## Zn2SeTe (R3m)
PET-OMAD-S (machine-learned potential) results
remark: without LO-TO splitting
highest-frequency Γ mode without LO–TO splitting: 211 cm⁻¹

## hcp Mg (P63/mmc), at 2 GPa
r2SCAN results
remark: without LO-TO splitting
highest-frequency Γ mode without LO–TO splitting: 285 cm⁻¹
measured: Mg (hcp, P63/mmc) at ambient pressure: highest zone-centre phonon = 7.23 THz (290 K, Γ3+ mode, from force-constant fit to measured phonon data)

## Al4AsSb3 (R3m), +3% biaxial strain in the (0001) plane
PET-OMat-S+D3(BJ) (machine-learned potential) results
remark: without LO-TO splitting
highest-frequency Γ mode without LO–TO splitting: 352 cm⁻¹

## PTaO4 (Cmmm)
PBEsol results
remark: without LO-TO splitting
highest-frequency Γ mode without LO–TO splitting: 811 cm⁻¹

## LuRu2Si2 (I4/mmm), on the lattice of LaRu2Si2
SevenNet-0 (machine-learned potential) results
remark: without LO-TO splitting
highest-frequency Γ mode without LO–TO splitting: 307 cm⁻¹

## BeGa2P2S (P-6m2)
SevenNet-0 (machine-learned potential) results
remark: without LO-TO splitting
highest-frequency Γ mode without LO–TO splitting: 880 cm⁻¹

## InAl3N4 (P3m1), -3.6% uniaxial strain along [0001], other dimensions held
PBEsol results
remark: without LO-TO splitting
highest-frequency Γ mode without LO–TO splitting: 841 cm⁻¹

## MgZnPI (P3m1), +0.8% biaxial strain in the (0001) plane
PET-OMat-S (machine-learned potential) results
remark: without LO-TO splitting
highest-frequency Γ mode without LO–TO splitting: 358 cm⁻¹

## C, freestanding sheet, -2.4% biaxial strain in its plane
LDA results
remark: without LO-TO splitting
highest-frequency Γ mode without LO–TO splitting: 1774 cm⁻¹

## RePdAgIn (F-43m)
revPBE results
remark: without LO-TO splitting
highest-frequency Γ mode without LO–TO splitting: 158 cm⁻¹

## TiV (Pm-3m)
MEAM (force field) results
remark: without LO-TO splitting
highest-frequency Γ mode without LO–TO splitting: 396 cm⁻¹

## TlGaAlP3 (Imm2)
PET-MAD-S 1.6 (machine-learned potential) results
remark: without LO-TO splitting
highest-frequency Γ mode without LO–TO splitting: 424 cm⁻¹

## YTaAg2Cu8 (R3m)
SevenNet-l3i5 (machine-learned potential) results
remark: without LO-TO splitting
highest-frequency Γ mode without LO–TO splitting: 319 cm⁻¹

## Ge5Si (Imm2), +1.5% biaxial strain in the (001) plane, other dimensions held
PBEsol results
remark: without LO-TO splitting
highest-frequency Γ mode without LO–TO splitting: 372 cm⁻¹

## GaAlNP (P3m1), +2.4% uniaxial strain along [11-20], other dimensions held
PBEsol results
remark: without LO-TO splitting
highest-frequency Γ mode without LO–TO splitting: 655 cm⁻¹

## InAl2Sb3 (P3m1)
r2SCAN results
remark: without LO-TO splitting
highest-frequency Γ mode without LO–TO splitting: 323 cm⁻¹

## TiO2 (P42/nmc)
PBEsol results
remark: without LO-TO splitting
highest-frequency Γ mode without LO–TO splitting: 674 cm⁻¹
measured: TiO2 (rutile, P42/mnm): highest zone-centre phonon = 24.78 THz (B2g mode, Raman scattering)

## In2GaAlO6 (P-6m2)
PBEsol results
remark: without LO-TO splitting
highest-frequency Γ mode without LO–TO splitting: 717 cm⁻¹

## S (P3221)
AM05 results
remark: doubtful: it relaxed to a cell whose proportions differ from the given one's by over 8%; without LO-TO splitting
highest-frequency Γ mode without LO–TO splitting: 488 cm⁻¹
measured: S (orthorhombic S8, Fddd): highest zone-centre phonon = 470 cm⁻¹ (powder, Raman)

## V2TaNbO8 (C2/m)
MACE-MPA-0 (machine-learned potential) results
remark: without LO-TO splitting
highest-frequency Γ mode without LO–TO splitting: 755 cm⁻¹

## Ga4AlAs2Sb3 (R3m)
PET-MAD-S 1.6 (machine-learned potential) results
remark: without LO-TO splitting
highest-frequency Γ mode without LO–TO splitting: 361 cm⁻¹

## BiNbO4 (Cmmm)
SevenNet-l3i5 (machine-learned potential) results
remark: without LO-TO splitting
highest-frequency Γ mode without LO–TO splitting: 708 cm⁻¹
measured: BiNbO4 (Pnna): highest zone-centre phonon = 894 cm⁻¹ (powder, Raman scattering at room temperature)

## A-type Y2O3 (P-3m1), -1% biaxial strain in the (10-10) plane
PBEsol results
remark: without LO-TO splitting
highest-frequency Γ mode without LO–TO splitting: 511 cm⁻¹
measured: unstrained Y2O3 (Ia-3): highest zone-centre phonon = 592 cm⁻¹ (powder, Raman)

## MnP-type NiSi (Pnma), +1% biaxial strain in the (001) plane
PET-OMat-S (machine-learned potential) results
remark: without LO-TO splitting
highest-frequency Γ mode without LO–TO splitting: 400 cm⁻¹
measured: NiSi (Pnma): highest zone-centre phonon = 398 cm⁻¹ (film, Raman scattering at room temperature)